At the GGA-PBEsol level, LaKAsCl [R3m] shows an atomic volume of 31.1 Å³ per atom.

At the rigid-ion Morse (force field) level, TiO₂ [Fd-3m] shows an atomic volume of 23.3 Å³ per atom. Measurements on TiO2 (P42/mnm) find a volume of 10.41 Å³/atom (diffraction).

At the GGA-PBEsol level, InGaAl2O6 [Cm] shows a min. optical phonon freq. at Γ (imag. as negative) of 76.77 cm^-1.

According to MS2, ordered Ta₀.₅Nb₀.₅N [P4/mmm] has a DOS near EF (about ±0.2 eV) of 0.398 states/eV per atom and an average Fermi velocity of 8.659 10⁵ m/s.

According to rev-vdW-DF2, 1T-PtSe₂ (remark: without LO-TO splitting) has a highest phonon wavenumber at q = 0 (without LO–TO splitting) of 218 cm^-1.

According to r²SCAN, ZrSiC₂ [P3m1] has an atomic volume of 13.3 Å³ per atom.

At the GGA-PBEsol level, In₇P₅As₂ [R3m] shows an a-axis lattice constant of 4.199 angstrom, a lattice parameter c of 72.01 angstrom, a mass per unit volume of 5.021 g/cc, an average distance from each atom to its closest neighbor of 2.560 angstrom, a shortest center-to-vertex distance in the P coordination polyhedron of 2.545 angstrom and a first-shell P bond distance (max.) of 2.561 angstrom.

According to GGA-PBE, AlSi₂TaO₈ [I-4m2] has a mass per unit volume of 5.401 g/cc, an average distance from each atom to its closest neighbor of 1.703 angstrom, an a-axis lattice constant of 6.329 angstrom, a lattice parameter c of 6.019 angstrom and an average Al-site bond length (8 nearest neighbors) of 2.129 angstrom.

At the GGA-PBE level, ordered Mg₀.₂₅Zn₀.₇₅O [P3m1] ((0001) plane strained biaxially by +1.2%) shows an atomic volume of 12.5 Å³ per atom.

According to HSE06@PBE, NaNS₂ [Imm2] has a calculated minimum vertical band gap of 1.815 eV.

According to mBJ, La2ScFeO6 [R-3] (at 20 GPa) has a net spin moment of 0.10 Bohr magnetons per atom.

At the r²SCAN level, W₂CdMgO₈ [P2] (uniaxially strained by +1.2% along [001]) shows an atomic volume of 11.9 Å³ per atom.